Calculated properties

[HSE06] Rb₂MgIBr₃ in Immm, at 6 GPa: volume = 30.7 Å³/atom
[PET-OMat-S+D3(BJ) (machine-learned potential)] Hf2Sn2S5Se3 in P3m1: volume = 23.3 Å³/atom
[PBEsol] Ta3Ru4Zn in R-3m: volume = 14.9 Å³/atom
[HSE06] rock-salt stannous sulfide in Fm-3m, at 4.5 GPa: volume = 22.8 Å³/atom; vs expt.: SnS (Fm-3m) at ambient pressure: volume = 24.39 Å³/atom (diffraction)
[PBEsol] AuAgPd₂In₂ in P3m1, +2% biaxial strain in the (0001) plane: volume = 17.5 Å³/atom
[MACE-MPA-0+D3(BJ) (machine-learned potential)] barium platinate in Cmcm: volume = 14.0 Å³/atom
[r2SCAN] LiCoC₄O₄ in I-4m2: volume = 13.2 Å³/atom
[PET-OMAD-S (machine-learned potential)] Pd₃Te₈ in R-3, +2.4% uniaxial strain along [0001]: volume = 24.8 Å³/atom
[r²SCAN+D3(BJ)-ATM] C7H5Br2NO2 in P-1: volume = 12.2 Å³/atom; vs expt.: volume = 12.35 Å³/atom (293 K, diffraction)
[r²SCAN+rVV10] Al₂SnGeSb₂Te₈ in Pm: volume = 30.3 Å³/atom
[r2SCAN] Hf₅TaAg₂ in P-4m2, -1.2% uniaxial strain along [001]: volume = 19.8 Å³/atom
[PET-OMat-S (machine-learned potential)] ZnSe in R3m, +0.5% biaxial strain in the (0001) plane: volume = 23.8 Å³/atom; vs expt.: unstrained ZnSe (F-43m): volume = 22.55 Å³/atom (diffraction)
[PBEsol] Sn₂Te₂Se in Cmc2₁: volume = 29.1 Å³/atom
[r2SCAN] Y₃PbC in Pm-3m, +1.6% biaxial strain in the (110) plane: volume = 24.2 Å³/atom
[PBEsol] Sc₂Bi₂TeSe in P4mm, +2% biaxial strain in the (100) plane: volume = 25.8 Å³/atom
[HISS] Y3FeMg5 in P-62m (remark: not the ground state): volume = 25.6 Å³/atom
[r2SCAN] ZrMoN₂ in R-3m: volume = 11.1 Å³/atom
[r²SCAN+rVV10] Al₃MoRu₂ in P4/mmm: volume = 13.8 Å³/atom
[SevenNet-l3i5 (machine-learned potential)] NbSi3C2Ge2 in P-4m2: volume = 15.3 Å³/atom
[MACE-MPA-0 (machine-learned potential)] KLaHf₂O₆ in Fm-3m: volume = 14.0 Å³/atom
[EAM (force field)] Fe₇Ni in Pmmm: volume = 11.5 Å³/atom
[PBEsol] NaTbO₂ in R-3m: volume = 13.9 Å³/atom
[rigid-ion Morse (force field)] NiO in P3m1: volume = 11.9 Å³/atom; vs expt.: NiO (Fm-3m): volume = 9.11 Å³/atom (diffraction)
[N12] Ni4InSn2Sb in Pmm2: volume = 15.8 Å³/atom